First-principles data

tetragonal MoO2, TiO2 (rutile) type input geometry
functional: PBEsol
maximum atom-resolved spin moment: 1.374 μ_B

cubic Ca1 Fe1 O6 Pb1 Ta1 (space group F-43m), at a pressure of 9 GPa
functional: PBE
remark: doubtful
maximum atom-resolved spin moment: 0.834 μ_B

MoVSe4 (space group P-6m2)
functional: LDA
maximum atom-resolved spin moment: 0.681 μ_B

L12 Fe3Pt
functional: PBE
maximum atom-resolved spin moment: 2.769 μ_B
observed: ordered moment = 2.7 μB (Cu3Au type, for Fe, 4.2 K, atomically ordered)

monoclinic Na2 Ni1 O4 Ti1 (space group P2/m)
functional: PBE
maximum atom-resolved spin moment: 1.552 μ_B

rhombohedral Bi2 Fe1 La1 O6 (space group R3), at a pressure of 5 GPa
functional: PBEsol
maximum atom-resolved spin moment: 3.910 μ_B

orthorhombic Co1 K2 P2 (space group Cmcm)
functional: PBE
maximum atom-resolved spin moment: 0.820 μ_B

Sr4ScMn2O9 (space group Fmm2)
functional: PBE+U
maximum atom-resolved spin moment: 3.580 μ_B

orthorhombic Cd1 Mn1 Te3 Zn1 (space group Imm2)
functional: AM05
maximum atom-resolved spin moment: 4.213 μ_B

rutile CoF2
functional: r2SCAN
maximum atom-resolved spin moment: 2.742 μ_B
observed: ordered moment = 2.57 μB (for Co, at a low temperature)

rhombohedral K1 Mn2 O3 (space group R-3m)
functional: PBE+U
maximum atom-resolved spin moment: 4.600 μ_B

VBrCl (space group Cm), at 2 GPa
functional: r2SCAN+D3(BJ)
remark: doubtful: differences from other cells or methods may come from unequal k-meshes, smearings or other settings
maximum atom-resolved spin moment: 2.389 μ_B

orthorhombic Co1 Gd1 Sb1 (space group Pnma)
functional: PBE+U
maximum atom-resolved spin moment: 6.960 μ_B

monoclinic Fe1 Li1 O7 P2 (space group P2_1), (001)-plane biaxial strain: -3%
functional: PBEsol
maximum atom-resolved spin moment: 4.069 μ_B
ΔE vs. the undeformed cell: 8.412 meV atom⁻¹
half-trace of the in-plane stress tensor (compression negative): -3.517 GPa
observed: unstrained Fe1 Li1 O7 P2 (P21): ordered moment = 4.6 μB (for Fe, at 1.5 K)

monoclinic Ni1 O4 W1 (space group P2/c), uniaxial [100] strain of +3%, laterally clamped
functional: LDA+U
remark: not the ground state
maximum atom-resolved spin moment: 1.784 μ_B
observed: unstrained Ni1 O4 W1 (P2/c): ordered moment = 2.25 μB (single crystal, for Ni, single-crystal neutron diffraction)

FeVO4-II
functional: WC
maximum atom-resolved spin moment: 3.769 μ_B
observed: FeVO4 (P-1): ordered moment = 4.51 μB (for Fe, the largest of three sites, along the ellipse's major axis, at 2 K, by neutron diffraction)

rhombohedral F12 Hf1 Mn3 Rb2 (space group R-3m)
functional: PBE+U
maximum atom-resolved spin moment: 4.670 μ_B

monoclinic Ca1 Cl5 Ti1 (space group C2/c), uniaxial [001] strain of +1.5%, laterally clamped
functional: PBEsol
maximum atom-resolved spin moment: 0.764 μ_B
ΔE vs. the undeformed cell: 0.711 meV atom⁻¹
σ_uniaxial (tensile > 0): 1.045 GPa

H12CuGeN2O6 (space group P-1)
functional: PBEsol+D3
maximum atom-resolved spin moment: 0.594 μ_B

CoCr2O4 (space group F-43m), -1.5% biaxial strain in the (111) plane
functional: r2SCAN
maximum atom-resolved spin moment: 2.891 μ_B
ΔE vs. the undeformed cell: 5.571 meV atom⁻¹
half-trace of the in-plane stress tensor (compression negative): -5.548 GPa

BaFe2HfO6 (space group R3), +2% biaxial strain in the (10-10) plane, other dimensions held
functional: PBE
maximum atom-resolved spin moment: 3.758 μ_B
ΔE vs. the undeformed cell: 6.138 meV atom⁻¹
half-trace of the in-plane stress tensor (compression negative): 3.661 GPa

hexagonal Al3 Co1 Zr5 (space group P6_3/mcm)
functional: PBE
maximum atom-resolved spin moment: 0.000 μ_B

Rb4Ni2O5 (space group P21/c)
functional: PBE+U
maximum atom-resolved spin moment: 1.960 μ_B

hexagonal Mn8 Pb4 Y3 (space group P6_3mc)
functional: PBE
maximum atom-resolved spin moment: 3.250 μ_B

monoclinic Co3 O5 Sr2 (space group C2/m)
functional: r2SCAN
maximum atom-resolved spin moment: 2.520 μ_B

orthorhombic Co1 Mg1 O2 (space group Pmn2_1)
functional: HSE06
remark: not the ground state
maximum atom-resolved spin moment: 2.479 μ_B

orthorhombic Ga9 Gd2 Ru3 (space group Cmcm)
functional: PBE+U
maximum atom-resolved spin moment: 6.930 μ_B

orthorhombic As1 Br1 V1 (space group Cmmm)
functional: PBEsol
remark: doubtful: differences from other cells or methods may come from unequal k-meshes, smearings or other settings
maximum atom-resolved spin moment: 1.546 μ_B

tetragonal Co9 Eu1 Si2 (space group I4_1/amd)
functional: PBE+U
maximum atom-resolved spin moment: 6.670 μ_B

monoclinic Cl2 Cu1 F1 V1 (space group P2/m)
functional: HSEsol
remark: not the ground state
maximum atom-resolved spin moment: 2.669 μ_B

monoclinic Er2 O7 Si2 (space group C2/m)
functional: HSE06
maximum atom-resolved spin moment: 2.967 μ_B
observed: ordered moment = 6.61 μB (C-type thortveitite, monoclinic, for Er, 0.32 K, neutron powder diffraction)

monoclinic Cs3 Fe2 O5 Rb1 (space group C2/c)
functional: PBE+U
maximum atom-resolved spin moment: 4.110 μ_B